Computed values

monoclinic Be3(PO4)2·2H2O in C2/c by r2SCAN (remark: without LO-TO splitting) -> highest Γ-point phonon frequency 3669 cm^-1
tetragonal VTe in P4/nmm by r²SCAN+U+rVV10 (remark: without LO-TO splitting) -> highest Γ-point phonon frequency 259 cm^-1
ilmenite-type LiTaO3 by r2SCAN (remark: without LO-TO splitting) -> highest Γ-point phonon frequency 793 cm^-1
cubic Mg3Ti2Al18 in Fd-3m by r2SCAN (remark: without LO-TO splitting) -> highest Γ-point phonon frequency 448 cm^-1
triclinic CeHf3O8 in P1 by r2SCAN (remark: without LO-TO splitting) -> highest Γ-point phonon frequency 714 cm^-1
orthorhombic FeAlF5 in Immm by r²SCAN+U (remark: without LO-TO splitting) -> highest Γ-point phonon frequency 708 cm^-1
monoclinic RbGdW2O8 in C2/c by r2SCAN (remark: without LO-TO splitting) -> highest Γ-point phonon frequency 939 cm^-1
monoclinic Sb2Se3 in P2_1/c by r²SCAN+rVV10 (remark: without LO-TO splitting) -> highest Γ-point phonon frequency 234 cm^-1 [observed: Sb2Se3 (Pnma): highest zone-centre phonon 213 cm⁻¹ (at 300 K, by Raman spectroscopy, on a single crystal)]
Ca2MnGaS5 in Cmc21 by r2SCAN (remark: without LO-TO splitting) -> highest Γ-point phonon frequency 409 cm^-1
hexagonal W3Se4S2 in P-6m2 by r²SCAN+rVV10 (remark: without LO-TO splitting) -> highest Γ-point phonon frequency 425 cm^-1
tetragonal YCrO4 in I4_1/a by r²SCAN+U (remark: without LO-TO splitting) -> highest Γ-point phonon frequency 832 cm^-1 [observed: YCrO4 (I41/amd): highest zone-centre phonon 863.1 cm⁻¹ (powder, Raman)]
hexagonal Ta2V3Si in P6_3/mmc by r2SCAN (remark: without LO-TO splitting) -> highest Γ-point phonon frequency 439 cm^-1
farringtonite Mg3(PO4)2 in P21/c by r2SCAN (remark: without LO-TO splitting) -> highest Γ-point phonon frequency 1146 cm^-1
cubic Ba2IrNbO6 in Fm-3m by r2SCAN (remark: without LO-TO splitting) -> highest Γ-point phonon frequency 772 cm^-1
Pr(OH)3 in P63/m by r2SCAN (remark: without LO-TO splitting) -> highest Γ-point phonon frequency 3801 cm^-1
cubic Ru2HfSi in Fm-3m by r2SCAN (remark: without LO-TO splitting) -> highest Γ-point phonon frequency 248 cm^-1
IrSi3P2 in P1 by r2SCAN (remark: without LO-TO splitting) -> highest Γ-point phonon frequency 552 cm^-1
orthorhombic PbTiO3 in Imma by r2SCAN (remark: has imaginary modes; without LO-TO splitting) -> highest Γ-point phonon frequency 800 cm^-1 [observed: PbTiO3 (tetragonal perovskite, P4mm): highest zone-centre phonon 626.8 cm⁻¹ (ceramic, 300 K, unpolarised Raman)]
Na2TiSi4O11 in I4/m by r2SCAN (remark: has imaginary modes; without LO-TO splitting) -> highest Γ-point phonon frequency 1128 cm^-1
phase Egg (AlSiO3(OH)) by r2SCAN (remark: without LO-TO splitting) -> highest Γ-point phonon frequency 2966 cm^-1
cubic GaSi23 in Pm-3n by r2SCAN (remark: without LO-TO splitting) -> highest Γ-point phonon frequency 473 cm^-1
triclinic Cs2Ni(NO3)4 in P-1 by r²SCAN+U (remark: without LO-TO splitting) -> highest Γ-point phonon frequency 1544 cm^-1
orthorhombic SiSe in Cmc2_1 by r²SCAN+rVV10 (remark: without LO-TO splitting) -> highest Γ-point phonon frequency 528 cm^-1
LaZn3P3 in P63/mmc by r2SCAN (remark: has imaginary modes; without LO-TO splitting) -> highest Γ-point phonon frequency 354 cm^-1